DFT results

## tetragonal ordered Cd0.5Zn0.5Te (space group P-4m2, tetragonal), uniaxial strain ∥ [001]: +0.8%
GGA-PBEsol results
volume: 30.8 Å³/atom

## hcp Hf
RPBE results
volume: 23.1 Å³/atom
experiment: volume = 22.38 Å³/atom (diffraction)